Computed values

DFT-HSE06 predicts that orthorhombic CrNi3P3Pd2 [Amm2, orthorhombic] has a calculated band gap of 0.00 eV.
DFT-HSE06 predicts that orthorhombic InO4V (+1.6% uniaxial strain along [100], other dimensions held) has a calculated band gap of 4.65 eV.
DFT-r2SCAN predicts that orthorhombic Hg2MgTe3 [Imm2, orthorhombic] has a calculated band gap of 0.58 eV.
r2SCAN+SOC gives cubic BCo3Ti [Pm-3m, cubic] a calculated band gap of 0.00 eV.
DFT-HSE06 predicts that rhombohedral O3RuTi [R-3, rhombohedral] has a calculated band gap of 1.63 eV.
DFT-r2SCAN predicts that rhombohedral AsBa3H3Mg3Sb2 [R3, rhombohedral] has a calculated band gap of 2.09 eV.
AM05 gives YNi4Ge [Cmmm] a calculated band gap of 0.00 eV.
SOGGA predicts that ZnAs [Pbca] (-2.4% uniaxial strain along [010]) has a calculated band gap of 0.20 eV. As measured, unstrained ZnAs (Pbca) has a band gap of 0.9 eV (diffuse reflectance).
r2SCAN0 gives trigonal Al3AsNP [P3m1, trigonal] (at 4 GPa) a calculated band gap of 1.20 eV.
r2SCANh predicts that FrTl2NbS4 [I-42m] has a calculated band gap of 3.42 eV.
TASK predicts that monoclinic ordered Mg0.5Zn0.5GeAs2 [Pc, monoclinic] has a calculated band gap of 1.40 eV.
DFT-HSE06 gives monoclinic ordered Mg0.25Cd0.25Hg0.5S [Pm, monoclinic] a calculated band gap of 1.72 eV.